Calculated properties

r2SCAN meta-GGA predicts that Al5P3Te3 (space group Cc) has a density ρ of 3.67 g cm⁻³, an energy relative to competing phases of 47 meV/atom and an atomisation energy per atom of 3.79 eV atom⁻¹.

r2SCAN+rVV10 gives Sn₂Mg₇K₂As₈ (space group No. 115) an average volume per atom of 26 A^3/atom.

r2SCAN meta-GGA predicts that normal spinel Al₂NiO₄ has an average volume per atom of 9 A^3/atom.

r2SCAN meta-GGA gives Mn2Fe2Rh5Hg3 (space group Pmm2) (remark: the magnetic order is undecided) a maximum atomic magnetic moment μ_max of 3.92 μ_B, a J_s of 1.10 T, a magnitude of the spin polarization at the Fermi level of 41 % and a ferromagnetic stabilization energy relative to the lowest competing magnetic order of 2 meV per magnetic atom.

HSEsol gives Zn3BeTe4 (space group P-43m) a calculated minimum direct band gap of 2.73 eV, a calculated band gap with SOC of 2.40 eV, a density ρ of 5.63 g cm⁻³ and an energy relative to competing phases of 14 meV/atom.

r2SCAN meta-GGA gives TlCoFe2Te3 (space group P21/m) a bulk modulus K of 34 GPa.

r2SCAN meta-GGA gives the (10-11) surface of MoTeO6 (space group R-3) a surface formation energy of 1.1 J m-2.

r2SCAN meta-GGA predicts that the orthorhombic Ruddlesden–Popper Ni₃La₄O₁₀ (001) surface (space group No. 64) has a work function φ of 5.0 eV.

HSE06+D3 predicts that CuCl2 (space group Cmc21) has an average volume per atom of 20 A^3/atom. When CuCl2 (C2/m) is measured, the volume is 21.92 Å³/atom (diffraction).

HSE06 hybrid DFT predicts that InLi₆N₃ (space group No. 9) has a calculated band gap E_g of 2.6 eV.

r2SCAN meta-GGA predicts that InTi4N3 (space group P63/mmc) has a formation enthalpy of -1.6 eV atom⁻¹.

r2SCAN meta-GGA gives anatase TiO₂ (space group No. 141) an equilibrium crystal shape (ECS) elongation of 1.5, a flatness of the equilibrium crystal habit of 1, a surface area fraction of the dominant form on the equilibrium crystal shape of 92 %, a weighted surface energy of the Wulff shape of 0.71 J m-2, a formation energy of a 5 nm nanoparticle of -3.256 eV atom⁻¹ and a particle sphericity from the Wulff construction of 0.85. Experimentally, it has a mean surface energy of 0.7 J/m² (anatase).

r2SCAN meta-GGA gives the In₃CaSr₂Na₃O₉ (101̄) surface (space group No. 5) an IP of 4.6 eV.

r2SCAN0 predicts that PbCa₇Te₈F₄₈ (space group No. 160) has a magnetic moment per atom of 0.0 μ_B/atom.

r2SCAN meta-GGA gives ZnRu₃Ge₂ (space group No. 65) an average volume per atom of 13 A^3/atom.

r2SCAN meta-GGA gives Al₂VO₈P (space group No. 5) a bulk modulus K of 7 GPa.

r2SCAN meta-GGA predicts that NbGaBa₂O₆ (space group No. 225) has a magnetic moment per atom of 0.0 μ_B/atom.

r2SCAN meta-GGA predicts that Cs₈N₂₂O₂ (space group No. 25) has an average volume per atom of 22 A^3/atom.

HSE06 hybrid DFT predicts that ZnOHF (space group No. 19) has a magnetic moment per atom of 0.0 μ_B/atom.

r2SCAN meta-GGA predicts that Nb₂TaN₃ (space group No. 194) has a magnetic moment per atom of 0.0 μ_B/atom.

r2SCAN+rVV10 gives Tl2CuVSe4 (space group Fddd) an average volume per atom of 26 A^3/atom.

r2SCAN+rVV10 gives CuPSe₂ (space group No. 14) a calculated monolayer E_g,dir − E_g of 0.21 eV, a monolayer ionization potential of 5.42 eV, a vacuum level difference across the freestanding monolayer of 0.00 eV, a calculated bandgap difference ΔE_g (isolated layer minus bulk crystal) of 1.02 eV and a net magnetic moment per unit area of a freestanding monolayer of 0 μB per nm².

r2SCAN meta-GGA predicts that the (001) surface of Sr7Ge2S6 (space group Fmm2) (remark: may be polar) has a surface formation energy of 0.4 J m-2.

r2SCAN meta-GGA predicts that the Au₂YCa₂O₄Cl (0001) surface (space group No. 164) has an IP of 6.6 eV.